DFT results

IrRh2Pt (I4/mmm) / HSE06 / near-Fermi-level density of states (DOS, window half-width ≈ 0.2 eV) 0.851 states/eV per atom / avg. Fermi velocity vF 5.699 10⁵ m/s
Ti2W3 (R-3m), +3% (0001) biaxial strain / HSE06 / near-Fermi-level density of states (DOS, window half-width ≈ 0.2 eV) 0.823 states/eV per atom / E_strained − E_unstrained 27.29 meV/atom / mean in-plane stress (negative in compression) 8.689 GPa
Hf2TaSe3Te3 (P3m1) / r2SCAN+D3(BJ) / near-Fermi-level density of states (DOS, window half-width ≈ 0.2 eV) 0.392 states/eV per atom
La2Rh3Ge (R-3m), -1.5% biaxial strain in the (0001) plane / HSE06 / near-Fermi-level density of states (DOS, window half-width ≈ 0.2 eV) 0.412 states/eV per atom / E_strained − E_unstrained 5.290 meV/atom / mean in-plane stress (negative in compression) -3.000 GPa
Pd, +1.5% biaxial strain parallel to (111), zero out-of-plane strain / TPSS / near-Fermi-level density of states (DOS, window half-width ≈ 0.2 eV) 2.285 states/eV per atom / avg. Fermi velocity vF 2.811 10⁵ m/s / directionally averaged bare plasma frequency 7.075 eV / free-carrier plasma energy in the ab plane 6.982 eV / c-axis Drude plasma frequency 7.257 eV / direction-averaged ρλ 4.379 10⁻¹⁶ Ω m² [lab value: unstrained Pd (Fm-3m): plasma energy 5.46 eV (Drude fit by eye to infrared optical constants), plasma energy 6.5 eV (crystalline, Drude fit)]
LaPdCuZn (R3m) / MS2 / near-Fermi-level density of states (DOS, window half-width ≈ 0.2 eV) 0.616 states/eV per atom / avg. Fermi velocity vF 4.921 10⁵ m/s
AlB2-type HfB2, +0.75% (10-10) biaxial strain / PBEsol / near-Fermi-level density of states (DOS, window half-width ≈ 0.2 eV) 0.094 states/eV per atom / E_strained − E_unstrained 2.122 meV/atom / mean in-plane stress (negative in compression) 4.748 GPa
Ti2S2SeTe (P3m1) / TM / near-Fermi-level density of states (DOS, window half-width ≈ 0.2 eV) 0.320 states/eV per atom